DFT results

ZnH2SeO5 (space group C2/c) / GGA-PBE / electron band mass: 0.49 m₀
MgZnO2 (space group P3m1), neutral V_Mg, cell size N_atoms = 36 / GGA-PBEsol / average nearest-neighbor outward relaxation at the defect site: 0.225 Å / maximum host-atom displacement Δr_max: 0.332 Å
LiMg4B3N6 (space group Im-3m) / r²SCAN / ΔEf: -0.91 eV atom⁻¹
TiRuGe (001) surface (space group P4/nmm), slab thickness = 18.2 Å / revPBE / WF: 3.44 eV
ZnSiN2 (11-20) surface (space group R-3m), slab thickness = 7.1 Å / GGA-PBE / electron affinity: 4.38 eV
Sn2S3Se (space group C2/m), sheet, 1 layer / GLLB-SC / theoretical minimum direct band gap: 1.921 eV
Co3O4 (space group I41/amd), neutral V_O, 28-atom simulation cell, Co-rich chemical potentials / GGA-PBE (remark: doubtful: the cells may be in different spin or electronic states, so their differences needn't come from the stated change) / ΔEf: -1.33 eV
SnPb3Se4 (space group Pm-3m) / B3LYP (remark: doubtful: it includes the strain energy of another functional's geometry) / mixing enthalpy with respect to Fm-3m PbSe and Fm-3m SnSe: 1.800 meV atom⁻¹
Si3CGe2 (space group P3m1), B substituting for Si (next to 1 C), 1 in 12 / GGA-PBEsol / substitution energy: -0.16 eV
In2Sc3AlN6 (space group Cm) / PET-OMat-S (machine-learned potential) / B0: 180 GPa
HfZrS4 (space group P-3m1), neutral V_S (next to 3 Hf), 24-atom supercell, elemental reference states / PBE+D3(BJ) (remark: doubtful) / ΔEf: 4.26 eV
zinc-blende GaN, Si_N, substituted fraction x = 1/16 / GGA-PBE / total spin magnetic moment of the cell: 0.925 Bohr magnetons / largest atomic spin magnetic moment: 0.138 Bohr magnetons
Pb2SSe (space group R-3m) / optB88-vdW / theoretical minimum direct band gap: 0.421 eV [measured: PbS0.5Se0.5 (alloy, Fm-3m): band gap 0.33 eV (300 K)]
ThCd2 (space group P6/mmm), (11-20) surface, 7.5 Å film / PET-MAD-S 1.6 (machine-learned potential) / E_surf: 1.16 J m-2
Na2TaNbO6 (space group C2) / MACE-MPA-0 (machine-learned potential) / ΔEf: -2.65 eV atom⁻¹
BaCaSb4 (space group Pm), Ge_Sb (site 4 of 4), substituted fraction x = 1/16 / MACE-MPA-0 (machine-learned potential) / substitution energy: 0.23 eV
Ag2CuSn (space group Pmmn) / RPBE / ΔEf: 0.06 eV atom⁻¹
ZrHf5C5N (space group Cm) / GGA-PBE / density of states N(E) averaged over approximately EF ± 0.4 eV: 0.152 states/eV per atom / mixing enthalpy with respect to C2/m ZrHf5N6 and C2/m ZrHf5C6: -37.95 meV atom⁻¹
Sb2Sn2O7 (space group Fd-3m) / PBE0@PBE / theoretical Eg: 3.79 eV
W2GeSi3 (space group Cmmm) / GGA-PBE / density of states N(E) averaged over approximately EF ± 0.4 eV: 0.155 states/eV per atom
BaSrNF (11-20) surface (space group R3m), slab thickness = 7.7 Å / HSE06@PBE / valence band maximum below the vacuum level: 2.83 eV
2H-WSe2, neutral Cu_i, cell size N_atoms = 24 / PBE+D3(BJ) / maximum host-atom displacement Δr_max: 0.212 Å
LiFe2ZnAs2 (space group P4mm), In_Li, substituted fraction x = 1/4 / WC / density of states N(E) averaged over approximately EF ± 0.4 eV: 0.643 states/eV per atom
Mg4Ir10CoNiB4 (space group P4/m) / GGA-PBEsol / density: 14.46 g/cm³ / average nearest-neighbor distance: 2.276 Å / unit-cell edge length a: 9.315 Å / unit cell dimension c: 2.887 Å / average bond length from Ni to its 8 closest atoms: 2.535 Å / average bond length from Co to its 8 closest atoms: 2.544 Å